Computed values

| crystal | symmetry | system | lab value | method | remark | result |
|---|---|---|---|---|---|---|
| Li2TiCl6 | R-3 | - | - | SG4 | doubtful | electron effective mass m* 3.33 m0 |
| orthorhombic Cd2Ca2SiGe | Imma | - | - | PBEsol | - | ΔHf -0.42 eV/atom |
| tetragonal Pt4Mo | I4/m | +1% biaxial strain parallel to (001), zero out-of-plane strain | - | HSE06 | - | calculated bandgap 0.00 eV |
| AlB2-type MgB2 | - | +4.5% shear deformation between [1-100] and [11-20] | - | HSE06 | without LO-TO splitting | highest-frequency Γ mode without LO–TO splitting 732 cm⁻¹ |
| tetragonal HgCuAuSiS4 | I-4 | - | - | PBEsol | - | cell volume per atom 20.0 Å^3/atom |
| cubic Au5Y | F-43m | - | - | MACE-MPA-0 (machine-learned potential) | - | isotropic shear modulus μ (Hill approximation) 26.43 GPa; Hill-averaged Young's modulus 73.41 GPa; second-order elastic constant C11 132.9 GPa; second-order elastic constant C12 98.69 GPa; second-order elastic constant C44 35.41 GPa; Poisson's ratio from the Hill-averaged bulk and shear moduli 0.389 |
| HfAgCu | I4mm | - | - | SevenNet-l3i5 (machine-learned potential) | - | ΔHf -0.06 eV/atom |
| hexagonal NaIF2 | P6_3/mmc | - | - | vdW-DF3-opt1 | doubtful: the gap is so narrow that the bands may be inverted | electron effective mass m* 0.69 m0 |
| tetragonal Sr4OSe3 | P4/mmm | - | - | PBEsol | - | second-order elastic constant C13 17.08 GPa; second-order elastic constant C33 117.0 GPa; second-order elastic constant C44 23.11 GPa; Poisson's ratio from the Hill-averaged bulk and shear moduli 0.232; longitudinal acoustic velocity (polycrystalline average) 4.390 km/s; shear sound speed (polycrystalline) 2.593 km/s |
| trigonal Pd2LaBaAs2 | P-3m1 | - | - | SCAN | doubtful: it includes the strain energy of another functional's geometry | ΔHf -1.27 eV/atom |
| hexagonal ZnBaBO3F | P-6 | - | optical gap = 5.56 eV (UV cut-off) | HSE06 | - | calculated bandgap 5.47 eV |
| tetragonal BiAgF4 | P4/mmm | - | - | rMS-RPBEl | - | calculated bandgap 2.32 eV |